Computed values

formula & symmetry & case & observed & method & remark & result \\
\hline
NaAgCO$_3$ & P6$_3$/mmc, no. 194 & - & - & r2SCAN meta-GGA & - & calculated VBM–CBM gap 1.47 eV \\
La$_2$Pt$_3$AuSn$_3$Si & P1, no. 1 & - & - & PET-OMat-S (machine-learned potential) & - & mean atomic volume 22.8 Å^3/atom \\
Li3LaCSe & Cm & As substituting for Se, 1 in 4 & - & PBE+D3(BJ) & doubtful & net spin magnetisation per cell 0.006 μ_B; max. atomic spin moment m$_s$ 0.002 μ_B \\
In$_3$As$_2$Sb & P1, no. 1 & neutral vacancy on the indium sublattice (site 1 of 6), 24-atom host supercell & - & GGA-PBEsol & - & calculated gap between the highest occupied and lowest unoccupied levels 0.000 eV \\
BiSb$_3$Se$_3$Te$_3$ & Pm, no. 6 & - & - & PBE+D3 & doubtful: the gap is so narrow that the bands may be inverted & effective mass of electrons 0.12 m₀ \\
CdZnTe$_2$ & P3m1, no. 156 & substitutional copper on the cadmium site (site 3 of 3), substitution level 1/9 & - & DFT-LDA & doubtful: it includes the strain energy of another functional's geometry & ΔE$_{sub}$ 0.82 eV \\
TaRuN & P4/nmm & (100) surface, 7.6 Å film & - & GGA-PBE & - & surface energy per unit area 2.49 J/m^2 \\
Na$_2$BiSbO$_4$ & C2, no. 5 & - & - & MACE-MPA-0 (machine-learned potential) & - & mean atomic volume 16.1 Å^3/atom \\
Mg$_2$AsI(11$\bar{2}$0) slab & P3m1, no. 156 & slab thickness = 6.2 Å & - & DFT-LDA & - & E$_{vac}$ − E$_{VBM}$ 5.06 eV \\
InGaS$_2$ & P6$_3$mc, no. 186 & substitutional silicon on the gallium site, biaxial ε$_∥$ = +1.5% on (0001), 25% Si & - & PBE+D3(BJ) & - & calculated gap between the highest occupied and lowest unoccupied levels 0.000 eV \\
zinc-blende gallium(III) nitride(110) slab & F$\bar{4}$3m, no. 216 & slab thickness = 8.0 Å & - & LAK & doubtful: it includes the strain energy of another functional's geometry & surface energy per unit area 1.95 J/m^2 \\
GaAl$_3$B$_2$N$_6$ & Cm, no. 8 & - & - & GGA-PBEsol & - & calculated VBM–CBM gap 3.90 eV \\
CaMg$_2$I$_6$ & - & neutral vacancy on the magnesium sublattice in a sheet, 27-atom host supercell & - & HSE06 hybrid DFT & - & calculated gap between the highest occupied and lowest unoccupied levels 2.157 eV \\
B1 strontia(110) slab & - & slab thickness = 7.2 Å & - & GGA-PBEsol & doubtful: it includes the strain energy of another functional's geometry & surface energy per unit area 1.19 J/m^2 \\
HfWN & P31m & neutral Hf interstitial, 27-atom cell & - & rev-vdW-DF2 & - & mean density of states in a window of roughly ±0.4 eV centred on E$_F$ 0.365 states/eV per atom \\
tetradymite-type Bi$_2$Se$_2$Te & - & atomically thin sheet, 3L & - & DFT-LDA & - & CBM depth below vacuum 5.14 eV \\
B20 ruthenium monosilicide(001) slab & - & slab thickness = 7.1 Å & bulk RuSi (P213): band gap 0.31 eV (activated resistivity) & PBE0 & - & calculated VBM–CBM gap 0.00 eV \\
ScInN2 & - & (11-20) film, about 7 Å thick, with Y for the outermost Sc & - & GGA-PBEsol & - & CBM depth below vacuum 3.02 eV \\
SnPb2Mg3Se6 & C2/m & (010) surface, 18.5 Å film & - & PBE0@PBE & - & calculated minimum direct energy gap 1.490 eV \\
calcite-type aluminum orthoborate & - & substitutional silicon on the boron site, substitution level 1/8 & - & GGA-PBE & - & calculated largest E$_g$ near the Fermi energy 4.031 eV; calculated gap between the highest occupied and lowest unoccupied levels 0.953 eV \\
Co2ZnSn & P4/mmm & (110) surface, 6.4 Å film & - & RPBE & doubtful: it includes the strain energy of another functional's geometry & surface energy per unit area 1.03 J/m^2 \\
GaAl5N6 & P31m & (10-10) surface, 9.4 Å film & - & WC & - & E$_{vac}$ − E$_{VBM}$ 5.87 eV \\
BaSrTiHfO$_6$ & I$\bar{4}$, no. 82 & - & - & r2SCANh & doubtful: it includes the strain energy of another functional's geometry & E$_{mix}$ (ref. Sr$_2$TiHfO$_6$ and Ba$_2$TiHfO$_6$, both I4/m) 9.386 meV per atom \\
zirconium disilicide(001) slab & Cmcm, no. 63 & slab thickness = 3.7 Å & - & GGA-PBE & - & surface energy per unit area 1.55 J/m^2 \\